DFT results

| compound | symmetry | system | theory | remark | result | observed |
|---|---|---|---|---|---|---|
| CdMg2O3 | No. 164 | (10-10)-oriented surface, 10.8 Å thick film | PBE | - | γ_surf 2.13 J/m2 | - |
| FeB-type SiZr | - | (001)-oriented surface, 7.9 Å thick film | BLYP | - | density of states within about 0.2 eV of the Fermi energy 0.843 states/eV per atom | - |
| Al3As2In3P4 | No. 8 | - | PBE | - | CBM effective mass 0.10 m_e | - |
| Ni2S2Tl | No. 139 | (101)-oriented surface, 7.1 Å thick film | LDA | - | density of states within about 0.2 eV of the Fermi energy 0.900 states/eV per atom | - |
| TaNbS4 | P-6m2 | - | optB88-vdW | doubtful | density of states within about 0.4 eV of the Fermi energy 0.668 states/eV per atom | - |
| CGeSi2 | No. 156 | neutral H(i), 32 atoms per supercell, pure elements as reference | RPBE | doubtful: it includes the strain energy of another functional's geometry | defect formation energy 0.84 eV | - |
| Cd4HgMgS6 | No. 8 | - | LAK | - | hole eff. mass (directional harmonic avg.) 0.511 m_e | - |
| Fe2SSe | P4mm | sheet, 3 layers | rev-vdW-DF2 | doubtful | energy of cleavage 0.40 J/m2 | - |
| Cu2InScO4 | P-3m1 | (11-20) surface, 6.5 Å film | LDA | - | IP 4.94 eV | - |
| In2Ga4PSb5 | Pm | Ge substituting for Sb (site 2 of 5), 1 in 10 | PBEsol | doubtful: it includes the strain energy of another functional's geometry | substitution energy 0.36 eV | - |
| Br6GeZn | No. 146 | atomically thin sheet, layer count 2 | HSE06@PBE | doubtful: the reference from which the result counts may be unsound | IP 7.76 eV | - |
| AlRu | No. 166 | - | revPBE | - | calculated VBM–CBM gap 0.00 eV | AlRu (Pm-3m): band gap 0 eV (metallic, no gap) |
| ordered Mg0.2Zn0.8O | No. 82 | (100)-oriented surface, 14.4 Å thick film | PBEsol | - | γ_surf 1.76 J/m2 | - |
| PdPtSi2 | No. 26 | - | PET-OMAD-S (machine-learned potential) | - | bulk modulus 171 GPa | - |
| BN | - | neutral N vacancy in a sheet, 32-atom cell, N-rich | PET-OMat-S (machine-learned potential) | - | defect formation energy 6.93 eV | - |
| Al3As6Ga2In | No. 156 | - | r2SCAN+rVV10 | - | calculated widest gap in the density of states around E_F 0.790 eV; calculated HOMO-LUMO gap 0.790 eV | - |